Computed values

Calculations on B2 LuIr (Pm-3m, No. 221) with DFT-LDA (remark: without LO-TO splitting) yield a maximum zone-center phonon frequency (no LO-TO splitting) of 134 cm-1. With GGA-PBEsol, we obtain for a 2D sheet of ordered AlTe<sub>0.5</sub>Se<sub>0.5</sub> (remark: without LO-TO splitting) a maximum zone-center phonon frequency (no LO-TO splitting) of 442 cm-1. Calculations on rock-salt BaSe (Fm-3m, No. 225) (+2.4% [111] uniaxial strain) with GGA-PBEsol (remark: without LO-TO splitting) yield a maximum zone-center phonon frequency (no LO-TO splitting) of 106 cm-1. In experiments on unstrained BaSe (Fm-3m), the highest zone-centre phonon is 100 cm⁻¹ (infrared reflection TO mode). Calculations on TiAl (P-6m2, No. 187) (under biaxial strain of -1% in the (0001) plane) with EAM (force field) (remark: without LO-TO splitting) yield a maximum zone-center phonon frequency (no LO-TO splitting) of 282 cm-1. Calculations on Ag<sub>2</sub>H<sub>2</sub>OSe (Pm, No. 6) with GGA-PBEsol (remark: without LO-TO splitting) yield a maximum zone-center phonon frequency (no LO-TO splitting) of 3536 cm-1. With MACE-MPA-0 (machine-learned potential), we obtain for CeRu4P12 (Im-3) (remark: without LO-TO splitting) a maximum zone-center phonon frequency (no LO-TO splitting) of 411 cm-1. Calculations on Ge2ZrNbO6 (P4/mmm) with SevenNet-0 (machine-learned potential) (remark: without LO-TO splitting) yield a maximum zone-center phonon frequency (no LO-TO splitting) of 762 cm-1. Calculations on Sc<sub>4</sub>C<sub>2</sub>TeSe (R3m, No. 160) with PET-OMAD-S (machine-learned potential) (remark: without LO-TO splitting) yield a maximum zone-center phonon frequency (no LO-TO splitting) of 672 cm-1. With r²SCAN, we obtain for a 2D sheet of NbWS<sub>4</sub> (+2.4% in-plane biaxial strain) (remark: without LO-TO splitting) a maximum zone-center phonon frequency (no LO-TO splitting) of 392 cm-1. Calculations on AlGaAsN (I2<sub>1</sub>2<sub>1</sub>2<sub>1</sub>, No. 24) with PET-OMat-S (machine-learned potential) (remark: without LO-TO splitting) yield a maximum zone-center phonon frequency (no LO-TO splitting) of 598 cm-1. With MACE-MPA-0 (machine-learned potential), we obtain for ordered W<sub>0.5</sub>Mo<sub>0.5</sub>N (P-3m1, No. 164) (remark: without LO-TO splitting) a maximum zone-center phonon frequency (no LO-TO splitting) of 633 cm-1. Calculations on ordered Ge<sub>0.75</sub>Si<sub>0.25</sub> (R3m, No. 160) (under biaxial strain of -2% in the (10-10) plane) with PET-OMAD-S (machine-learned potential) (remark: without LO-TO splitting) yield a maximum zone-center phonon frequency (no LO-TO splitting) of 400 cm-1. Calculations on ordered AlAs<sub>0.5</sub>Sb<sub>0.5</sub> (R3m, No. 160) with DFT-LDA (remark: without LO-TO splitting) yield a maximum zone-center phonon frequency (no LO-TO splitting) of 363 cm-1. With revPBE, we obtain for rock-salt TiN (under biaxial strain of -1.5% in the (001) plane) (remark: without LO-TO splitting) a maximum zone-center phonon frequency (no LO-TO splitting) of 539 cm-1. With PET-OMat-S (machine-learned potential), we obtain for HfVN<sub>2</sub> (P-6m2, No. 187) (under biaxial strain of +1.2% in the (0001) plane) (remark: without LO-TO splitting) a maximum zone-center phonon frequency (no LO-TO splitting) of 662 cm-1. With PET-OMat-S (machine-learned potential), we obtain for TaCrN<sub>2</sub> (P3m1, No. 156) (remark: without LO-TO splitting) a maximum zone-center phonon frequency (no LO-TO splitting) of 571 cm-1.